DFT results

When eta-TiNi3 in P63/mmc is calculated with optB88-vdW, the B0 is 197 GPa. When rock-salt TiN in Fm-3m is calculated with MACE-MPA-0 (a learned potential that was trained on PBE), at its own relaxed structure and not DFT's, the enthalpy of formation is -1.7 eV/atom. In the lab, it shows a formation enthalpy of -337.6 kJ/mol (298.15 K). When LiLuF4 in I41/a is calculated with optB86b-vdW, the cell parameter a is 5.141 angstrom and the lattice constant c is 10.574 angstrom. When it is measured, a = 5.13, c = 10.55 Å. When LiGdF₄ in I4₁/a, tetragonal is calculated with r²SCAN, the cohesive energy per atom is 5.51 eV/atom. We ran r2SCAN0 on Bi3O4Cl in C2/c and found that its cell parameter a is 19.408 angstrom, its unit-cell edge length b is 5.646 angstrom, its lattice constant c is 5.707 angstrom and its unit-cell angle β is 104.81 degrees. When Ag3PO4 in P-43n is calculated with r²SCAN, the cell parameter a is 6.020 angstrom. Experimentally, Ag3PO4 (P-43n) has a = 6.01 Å (H2_1, diffraction). When YNiSi₃ in Cmmm, orthorhombic is calculated with revPBE, the cell volume per atom is 17 Å3/atom. When YNiSi3 (Amm2) is measured, the volume is 16.59 Å³/atom (diffraction). We ran GGA-PBE on ZrSiS in P4/nmm, tetragonal (remark: the same as without the splitting, since it is a metal in PBE) and found that its highest phonon frequency as q → 0 including the nonanalytic term is 339 cm-1.